Simulation summary

Formula & Symmetry & Method & Remark & Result & experiment \\
\hline
Mn2PtGe & P4/mmm & DFT-PBEsol & - & second-order elastic constant C12 151.6 GPa; second-order elastic constant C13 134.8 GPa; second-order elastic constant C33 299.7 GPa; second-order elastic constant C44 95.96 GPa; largest local magnetic moment (spin contribution) 2.498 μB; Voigt-Reuss-Hill Poisson ratio ν_VRH 0.305 & - \\
Ta2WCo & Fm-3m & DFT-PBEsol & - & second-order elastic constant C12 175.4 GPa; second-order elastic constant C44 100.6 GPa; largest local magnetic moment (spin contribution) 0.944 μB; Voigt-Reuss-Hill Poisson ratio ν_VRH 0.318; polycrystalline longitudinal sound velocity 4.770 km s⁻¹; polycrystalline transverse sound velocity 2.462 km s⁻¹ & - \\
cubic MnRuPdAl & F-43m & DFT-PBEsol & not the ground state & second-order elastic constant C12 155.2 GPa; second-order elastic constant C44 123.7 GPa; largest local magnetic moment (spin contribution) 3.408 μB; Voigt-Reuss-Hill Poisson ratio ν_VRH 0.291; polycrystalline longitudinal sound velocity 6.089 km s⁻¹; polycrystalline transverse sound velocity 3.305 km s⁻¹ & - \\
cubic Fe2CoGe & F-43m & DFT-PBEsol & - & second-order elastic constant C12 197.3 GPa; second-order elastic constant C44 137.6 GPa; largest local magnetic moment (spin contribution) 2.661 μB; Voigt-Reuss-Hill Poisson ratio ν_VRH 0.330; polycrystalline longitudinal sound velocity 6.146 km s⁻¹; polycrystalline transverse sound velocity 3.095 km s⁻¹ & - \\
tetragonal Zr2FeHg & P4/mmm & DFT-PBEsol & - & second-order elastic constant C12 80.87 GPa; second-order elastic constant C13 114.1 GPa; second-order elastic constant C33 169.9 GPa; second-order elastic constant C44 14.20 GPa; largest local magnetic moment (spin contribution) 0.976 μB; Voigt-Reuss-Hill Poisson ratio ν_VRH 0.413 & - \\
trigonal cerium oxytelluride & P-3m1 & DFT-PBEsol & - & second-order elastic constant C12 62.98 GPa; second-order elastic constant C13 58.79 GPa; second-order elastic constant C33 163.0 GPa; second-order elastic constant C44 63.58 GPa; Voigt-Reuss-Hill Poisson ratio ν_VRH 0.260; polycrystalline longitudinal sound velocity 4.775 km s⁻¹ & - \\
tetragonal FeCo2Pd & P4mm & DFT-PBEsol & - & second-order elastic constant C12 85.18 GPa; second-order elastic constant C13 182.6 GPa; second-order elastic constant C33 289.2 GPa; second-order elastic constant C44 123.8 GPa; largest local magnetic moment (spin contribution) 2.769 μB; Voigt-Reuss-Hill Poisson ratio ν_VRH 0.311 & - \\
rhombohedral Ru2CoCu & R-3m & DFT-PBEsol & - & second-order elastic constant C12 190.2 GPa; second-order elastic constant C13 132.7 GPa; second-order elastic constant C33 472.4 GPa; second-order elastic constant C44 109.8 GPa; largest local magnetic moment (spin contribution) 0.753 μB; Voigt-Reuss-Hill Poisson ratio ν_VRH 0.283 & - \\
tetragonal VZrCrRu & P4mm & DFT-PBEsol & - & second-order elastic constant C12 121.5 GPa; second-order elastic constant C13 140.9 GPa; second-order elastic constant C33 331.4 GPa; second-order elastic constant C44 37.70 GPa; largest local magnetic moment (spin contribution) 0.522 μB; Voigt-Reuss-Hill Poisson ratio ν_VRH 0.363 & - \\
cubic Ni2AuAg & Fm-3m & BEEF-vdW & - & second-order elastic constant C12 123.4 GPa; second-order elastic constant C44 82.90 GPa; largest local magnetic moment (spin contribution) 0.251 μB; Voigt-Reuss-Hill Poisson ratio ν_VRH 0.380 & - \\
cubic Mn2FeGe & F-43m & DFT-PBEsol & doubtful & second-order elastic constant C12 173.9 GPa; second-order elastic constant C44 166.0 GPa; largest local magnetic moment (spin contribution) 2.423 μB; Voigt-Reuss-Hill Poisson ratio ν_VRH 0.271; polycrystalline longitudinal sound velocity 6.614 km s⁻¹; polycrystalline transverse sound velocity 3.709 km s⁻¹ & - \\
tetragonal CoNi2 & I4/mmm & DFT-PBEsol & - & second-order elastic constant C12 85.25 GPa; second-order elastic constant C13 181.6 GPa; second-order elastic constant C33 339.1 GPa; second-order elastic constant C44 163.4 GPa; largest local magnetic moment (spin contribution) 1.730 μB; Voigt-Reuss-Hill Poisson ratio ν_VRH 0.280 & - \\
tetragonal LuMnNO & P4/mmm & DFT-PBEsol & not the ground state & second-order elastic constant C12 82.14 GPa; second-order elastic constant C13 76.62 GPa; second-order elastic constant C33 430.3 GPa; second-order elastic constant C44 104.5 GPa; largest local magnetic moment (spin contribution) 3.881 μB; Voigt-Reuss-Hill Poisson ratio ν_VRH 0.221 & - \\
CoNi3 & R-3m & DFT-PBEsol & - & second-order elastic constant C12 160.0 GPa; second-order elastic constant C13 123.7 GPa; second-order elastic constant C33 449.8 GPa; second-order elastic constant C44 98.38 GPa; largest local magnetic moment (spin contribution) 1.678 μB; Voigt-Reuss-Hill Poisson ratio ν_VRH 0.287 & CoNi3 (alloy, Fm-3m): ordered moment 1.9 μB (for Co, neutron diffuse scattering) \\
ReFe2In & Fm-3m & DFT (LDA) & - & second-order elastic constant C12 251.0 GPa; second-order elastic constant C44 82.92 GPa; largest local magnetic moment (spin contribution) 0.927 μB; Voigt-Reuss-Hill Poisson ratio ν_VRH 0.433; polycrystalline longitudinal sound velocity 4.813 km s⁻¹; polycrystalline transverse sound velocity 1.656 km s⁻¹ & - \\
tetragonal Mn2CoIn & P4mm & DFT-PBEsol & doubtful & second-order elastic constant C12 88.59 GPa; second-order elastic constant C13 120.8 GPa; second-order elastic constant C33 186.8 GPa; second-order elastic constant C44 107.0 GPa; largest local magnetic moment (spin contribution) 2.474 μB; Voigt-Reuss-Hill Poisson ratio ν_VRH 0.277 & - \\
tetragonal Ta2CrFe & P4/mmm & DFT-PBEsol & - & second-order elastic constant C12 169.1 GPa; second-order elastic constant C13 148.6 GPa; second-order elastic constant C33 438.1 GPa; second-order elastic constant C44 64.40 GPa; largest local magnetic moment (spin contribution) 0.440 μB; Voigt-Reuss-Hill Poisson ratio ν_VRH 0.341 & - \\
tetragonal Sr2EuAl & P4mm & DFT-PBEsol & - & second-order elastic constant C12 10.03 GPa; second-order elastic constant C13 12.98 GPa; second-order elastic constant C33 24.50 GPa; second-order elastic constant C44 16.33 GPa; largest local magnetic moment (spin contribution) 6.903 μB; Voigt-Reuss-Hill Poisson ratio ν_VRH 0.204 & - \\
tetragonal CoRh2Pt & I-4m2 & DFT-PBEsol & - & second-order elastic constant C12 221.1 GPa; second-order elastic constant C13 192.2 GPa; second-order elastic constant C33 404.1 GPa; second-order elastic constant C44 168.7 GPa; largest local magnetic moment (spin contribution) 1.797 μB; Voigt-Reuss-Hill Poisson ratio ν_VRH 0.280 & - \\
tetragonal HfCo2Ag & P4/mmm & DFT-PBEsol & - & second-order elastic constant C12 121.3 GPa; second-order elastic constant C13 152.5 GPa; second-order elastic constant C33 257.2 GPa; second-order elastic constant C44 125.5 GPa; largest local magnetic moment (spin contribution) 0.531 μB; Voigt-Reuss-Hill Poisson ratio ν_VRH 0.287 & - \\
cubic PtCo3 & Pm-3m & DFT-PBEsol & - & second-order elastic constant C12 193.5 GPa; second-order elastic constant C44 164.4 GPa; largest local magnetic moment (spin contribution) 1.729 μB; Voigt-Reuss-Hill Poisson ratio ν_VRH 0.294; polycrystalline longitudinal sound velocity 5.414 km s⁻¹; polycrystalline transverse sound velocity 2.923 km s⁻¹ & - \\
CoRuAg & I4mm & DFT-PBEsol & - & second-order elastic constant C12 97.00 GPa; second-order elastic constant C13 150.0 GPa; second-order elastic constant C33 258.6 GPa; second-order elastic constant C44 98.95 GPa; largest local magnetic moment (spin contribution) 0.205 μB; Voigt-Reuss-Hill Poisson ratio ν_VRH 0.298 & - \\
tetragonal CoPt & P4/nmm & DFT-PBEsol & - & second-order elastic constant C12 125.9 GPa; second-order elastic constant C13 196.1 GPa; second-order elastic constant C33 346.0 GPa; second-order elastic constant C44 133.2 GPa; largest local magnetic moment (spin contribution) 1.845 μB; Voigt-Reuss-Hill Poisson ratio ν_VRH 0.305 & CoPt (P4/mmm): ordered moment 1.7 μB (for Co, on a powder) \\
MnIrCu2 & I4/mmm & DFT-PBEsol & - & second-order elastic constant C12 185.9 GPa; second-order elastic constant C13 168.0 GPa; second-order elastic constant C33 261.8 GPa; second-order elastic constant C44 107.4 GPa; largest local magnetic moment (spin contribution) 3.340 μB; Voigt-Reuss-Hill Poisson ratio ν_VRH 0.344 & - \\
rhombohedral LaMnCo2 & R-3m & DFT-PBEsol & - & second-order elastic constant C12 62.09 GPa; second-order elastic constant C13 60.08 GPa; second-order elastic constant C33 143.2 GPa; second-order elastic constant C44 17.40 GPa; largest local magnetic moment (spin contribution) 2.053 μB; Voigt-Reuss-Hill Poisson ratio ν_VRH 0.335 & - \\
TaFeIrAl & F-43m & DFT-PBEsol & - & second-order elastic constant C12 218.4 GPa; second-order elastic constant C44 118.5 GPa; largest local magnetic moment (spin contribution) 1.077 μB; Voigt-Reuss-Hill Poisson ratio ν_VRH 0.359; polycrystalline longitudinal sound velocity 5.041 km s⁻¹; polycrystalline transverse sound velocity 2.361 km s⁻¹ & - \\
tetragonal LuFeNO & P4/mmm & DFT-PBEsol & - & second-order elastic constant C12 106.4 GPa; second-order elastic constant C13 91.83 GPa; second-order elastic constant C33 461.7 GPa; second-order elastic constant C44 96.99 GPa; largest local magnetic moment (spin contribution) 3.307 μB; Voigt-Reuss-Hill Poisson ratio ν_VRH 0.247 & - \\
tetragonal WFe2Ni & I4/mmm & DFT-PBEsol & - & second-order elastic constant C12 231.6 GPa; second-order elastic constant C13 212.5 GPa; second-order elastic constant C33 330.6 GPa; second-order elastic constant C44 157.3 GPa; largest local magnetic moment (spin contribution) 1.464 μB; Voigt-Reuss-Hill Poisson ratio ν_VRH 0.306 & - \\
CoNi2Cu & R-3m & DFT-PBEsol & - & second-order elastic constant C12 149.9 GPa; second-order elastic constant C13 118.8 GPa; second-order elastic constant C33 398.0 GPa; second-order elastic constant C44 80.30 GPa; largest local magnetic moment (spin contribution) 1.680 μB; Voigt-Reuss-Hill Poisson ratio ν_VRH 0.303 & - \\
tetragonal HfTiMoCo & P4mm & DFT-PBEsol & - & second-order elastic constant C12 171.4 GPa; second-order elastic constant C13 117.1 GPa; second-order elastic constant C33 281.2 GPa; second-order elastic constant C44 54.69 GPa; largest local magnetic moment (spin contribution) 0.210 μB; Voigt-Reuss-Hill Poisson ratio ν_VRH 0.356 & - \\
CrFePt2 & I-4m2 & DFT-PBEsol & - & second-order elastic constant C12 195.7 GPa; second-order elastic constant C13 155.2 GPa; second-order elastic constant C33 322.4 GPa; second-order elastic constant C44 140.9 GPa; largest local magnetic moment (spin contribution) 2.721 μB; Voigt-Reuss-Hill Poisson ratio ν_VRH 0.281 & - \\
tetragonal Mn2CoGa & P4mm & DFT-PBEsol & doubtful & second-order elastic constant C12 151.9 GPa; second-order elastic constant C13 143.8 GPa; second-order elastic constant C33 282.9 GPa; second-order elastic constant C44 137.7 GPa; largest local magnetic moment (spin contribution) 2.288 μB; Voigt-Reuss-Hill Poisson ratio ν_VRH 0.273 & - \\